First-principles data

When Hf<sub>2</sub>CdN (P6<sub>3</sub>/mmc) is calculated with DFT (r2SCAN), the formation enthalpy is -1.02 eV/atom.
When LaMnO<sub>3</sub> (Imma) is calculated with DFT (r2SCAN), the formation enthalpy is -3.01 eV/atom. When LaMnO3 (Pnma) is measured, the formation enthalpy is -1425 kJ/mol (298.15 K, experimental standard enthalpy).
We ran DFT (r2SCAN) on ThVO<sub>4</sub>F (P2<sub>1</sub>/c) and found that its magnetization M is 0.00 μB/atom.
We ran GW (G₀W₀@HSE06) on K3SeS2 (Immm) (start: HSE06) and found that its calculated band gap is 4.12 eV.
We ran hybrid DFT (HSE06) on CsCrBr<sub>3</sub> (Cmcm) and found that its calculated band gap is 2.32 eV.
We ran DFT (r2SCAN) on Zr<sub>2</sub>RhCu (Fm-3m) and found that its formation enthalpy is -0.45 eV/atom.
We ran DFT (r2SCAN) on KNO (C2/m) and found that its high-frequency dielectric constant ε<sub>∞</sub> (r2SCAN) is 2.49.
We ran the Hubbard-I limit (on PBEsol, with multiplets scaled as the lanthanides' are) on Be<sub>4</sub>UN<sub>4</sub> (I4/m) and found that its Hubbard-I f-ion valence is 4 and its valence-band-to-f charge-transfer energy in the Hubbard-I approximation is 1.2 eV.
When CuAlCl<sub>4</sub> (I-4) (wavelength: 1550) is calculated with at 1550 nm, r2SCAN carried to HSE06's gap by Miller's rule, the highest phase-matchable effective SHG coefficient at 1550 nm is 1.28 pm/V, the phase-matched figure of merit d_eff²/n³ at 1550 nm is 0.357 pm²/V², the Kurtz–Perry effective NLO coefficient d<sub>KP</sub> at a fundamental wavelength of 1550 nm is 1.20 pm/V and the largest second-harmonic d coefficient for all-parallel polarisations at a fundamental wavelength of 1550 nm is 1.64 pm/V.
We ran DFT (r2SCAN) on Ba3Cu2Cd4Ge6 (I4/mmm) and found that its cell volume per atom is 23.3 A^3/atom.
We ran r2SCAN+U on Na3MnI2Cl3 (P2/m) and found that its formation enthalpy is -1.64 eV/atom.
When NaSrAlH<sub>6</sub> (F-43m) is calculated with r2SCANh, the calculated lowest direct bandgap is 3.79 eV, the ρ<sub>calc</sub> is 2.37 g/cm³ and the energy above the convex hull of competing phases is 10 meV/atom.
When LaPt2B (P6222) is calculated with DFT (PBE), the shear modulus is 34 GPa and the tensile modulus is 94 GPa.
When CsAuI2Cl (C2/m) is calculated with DFT (PBE), the calculated lowest direct bandgap is 0.75 eV.
When In<sub>3</sub>SbSeS<sub>2</sub> (P3m1) is calculated with hybrid DFT (HSE06), the calculated lowest direct bandgap is 0.21 eV.
When CsMn<sub>2</sub>F<sub>5</sub> (Pmmm) is calculated with DFT (r2SCAN), the calculated band gap is 3.14 eV.
When Ca<sub>3</sub>La<sub>2</sub>Te<sub>6</sub> (R-3m) is calculated with r2SCAN+rVV10, the formation enthalpy is -1.83 eV/atom.
When NbMn<sub>6</sub>Al<sub>2</sub>Ge<sub>4</sub> (P6/mmm) is calculated with DFT (r2SCAN), the cell volume per atom is 14.1 A^3/atom.
We ran DFT (r2SCAN) on ZrTa<sub>2</sub>Os<sub>2</sub>Ir (Cmmm) and found that its cell volume per atom is 16.5 A^3/atom.
We ran G0W0 with the Bethe-Salpeter equation (from r2SCAN) on PbCO<sub>3</sub> (P2<sub>1</sub>3) (remark: estimated for the indirect exciton, with the direct one at 5.53 eV) and found that its calculated E<sub>g</sub>^opt (G0W0+BSE) is 5.41 eV. In the lab, PbCO3 (Pnma) shows a band gap of 4.4 eV.
When CsAgH<sub>2</sub> (R-3c) is calculated with a fit to the RPA's screening (on r2SCAN's bands), the screening wave vector is 1.15 Å⁻¹.
When W<sub>2</sub>MnB<sub>2</sub> (Cmmm) is calculated with DFT (r2SCAN), the ρ<sub>calc</sub> is 13.62 g/cm³, the energy above the convex hull of competing phases is 79 meV/atom, the cohesive energy of the solid is 6.66 eV/atom and the DOS at E<sub>F</sub> is 0.25 per eV per atom.
When Ca3Ni9Zn4In2 (Cmmm) is calculated with DFT (r2SCAN), the ρ<sub>calc</sub> is 6.76 g/cm³, the energy above the convex hull of competing phases is 25 meV/atom, the cohesive energy of the solid is 3.51 eV/atom and the DOS at E<sub>F</sub> is 0.58 per eV per atom.
When Mg<sub>9</sub>Bi<sub>10</sub> (R3m) is calculated with r2SCAN+rVV10, the ρ<sub>calc</sub> is 6.79 g/cm³, the cohesive energy of the solid is 2.40 eV/atom and the DOS at E<sub>F</sub> is 0.037 per eV per atom.